First-principles data

crystal, symmetry, experimental value, theory, remark, result
CaLaMg2Ni, P4/mmm, -, r²SCAN, -, absorption of a small sphere in water (400 to 700 nm) 22 μm²/μm³; absorption of a small sphere in water (700 to 1350 nm) 7.5 μm²/μm³
FrTl2F7, Cmmm, -, r²SCAN, -, electron density of states mass 0.40 m_e; effective density of conduction states at 300 K 6.4e+18 per cm³; distance to the next conduction band 2.46 eV; hole mass 5.6 m_e; hole density of states mass 12 m_e; effective density of valence states at 300 K 1e+21 per cm³
PbTaSe2, P-6m2, "Debye temperature = 161 K (from the low-temperature heat capacity, on a single crystal)", r²SCAN, "metallic, and in good metals electrons carry most of the heat", bulk over shear modulus 2.73; longitudinal sound speed 3.25 km/s; transverse sound speed 1.61 km/s; mean sound speed 1.81 km/s; Debye temperature 185 K; minimum lattice thermal conductivity 0.43 W/(m K)
NaCoPO4, P21/c, -, HSE, -, sizes of the largest moments within atomic spheres (Co) 2.53 μB
MgHf3Co4, R-3m, -, r²SCAN, -, "electrons per atom (filled shells, Hf 5d) 3.3; band centre from the Fermi level (filled shells, Hf 5d) -2.41 eV; electrons per atom (filled shells, Co 3d) 7.9; band centre from the Fermi level (filled shells, Co 3d) -1.94 eV"
Y2Ag3Zn, Fmmm, -, r²SCAN, -, calculated band gap 0.00 eV
Sr4Bi2S, Cmce, -, r2SCAN+rVV10, -, formation energy -1.45 eV/atom
ZnTiW(PO4)3, R3c, -, r2SCAN+U, -, shear modulus 37.4 GPa; Young's modulus 103 GPa; Poisson ratio 0.37; density 4.28 g/cm³; hydrostatic bulk modulus 135 GPa; universal anisotropy index 0.08
C8H10N2OS, P-1, -, r2SCAN+rVV10 shifted to the HSE06 gap, -, refractive index at long wavelengths 1.81; electronic permittivity 3.26; refractive index at 589 nm 1.86; birefringence at long wavelengths 0.391; birefringence at 589 nm 0.449; Abbe number 20
Hf3Se4, C2/m, -, r²SCAN, -, elastic constant (C11) 156 GPa; elastic constant (C12) 76.2 GPa; elastic constant (C13) 48.8 GPa; elastic constant (C22) 148 GPa; elastic constant (C23) 40.3 GPa; elastic constant (C33) 144 GPa
ScFeRh4Ga2, P4/mmm, -, r²SCAN, -, elastic constant (C11) 328 GPa; elastic constant (C12) 120 GPa; elastic constant (C13) 147 GPa; elastic constant (C33) 297 GPa; elastic constant (C44) 102 GPa; elastic constant (C66) 75.0 GPa
La2AgIrO6, R-3, -, r²SCAN, -, energy above hull 62 meV/atom; cohesive energy 5.66 eV/atom; density 8.10 g/cm³; formation energy with spin-orbit coupling -2.176 eV/atom
CuZnTe2, I-42d, -, r2SCAN+rVV10, -, interband ε2 (3 eV) 1.2; interband ε2 (5 eV) 13
CaLa4Y3S8, R-3m, -, r²SCAN, -, resistivity times mean free path along worst axis 16.5 ×10⁻¹⁶ Ω m²
Ca4RuAg, C2/c, -, r²SCAN, -, absorption of a small sphere in water (400 to 700 nm) 34 μm²/μm³; absorption of a small sphere in water (700 to 1350 nm) 6.0 μm²/μm³
ordered RhSn0.5Si0.5, Pmmn, -, r²SCAN, -, mean Bader charge (Rh) -0.85 e; mean Bader charge (Sn) 0.65 e; mean Bader charge (Si) 1.04 e
RbPaSeS2, P4/mmm, -, r2SCAN shifted to the HSE06 gap with spin–orbit coupling, -, calculated onset above band gap 0.03 eV; onset of direct absorption at 10 per μm 1.75 eV; direct absorption at 589 nm 14 per μm; efficiency of an ideal solar cell 0.5 μm thick by direct absorption 30.8 %
Ca9Ga10Nb2Si6O42, P1, -, r²SCAN, -, calculated band gap 0.95 eV
tetragonal LaFeAsO, -, -, r²SCAN, -, electron mass (in the ab plane) 0.64 m_e; electron mass (along c) 3.4 m_e
monoclinic double perovskite Sr2MnTeO6, -, -, r²SCAN, -, mean spins with what they induce (Mn) 4.95 μB
Ba3P14, P21/c, -, r²SCAN, -, hole mass (at 10° from the normal to the bc plane) 1.4 m_e; hole mass (at 10° from c) 2.4 m_e; hole mass (along b) 4.3 m_e
Ag2ZrS3, Cc, -, r2SCAN shifted to the HSE06 gap, -, refractive index at 589 nm (at 22° from a) 3.37; refractive index at 589 nm (at 48° from c) 3.51; refractive index at 589 nm (along b) 3.94
La6PtP2Se3, C2/m, -, r2SCAN+rVV10, -, elastic constant (C44) 55.3 GPa; elastic constant (C55) 29.6 GPa; elastic constant (C66) 28.7 GPa; elastic constant (C15) 6.4 GPa; elastic constant (C25) -5.5 GPa; elastic constant (C35) -2.8 GPa
Sr4SnRuO8, P4/mmm, -, r²SCAN, -, shear modulus 72.2 GPa; Young's modulus 183 GPa; Poisson ratio 0.27; density 5.80 g/cm³; hydrostatic bulk modulus 133 GPa; universal anisotropy index 0.21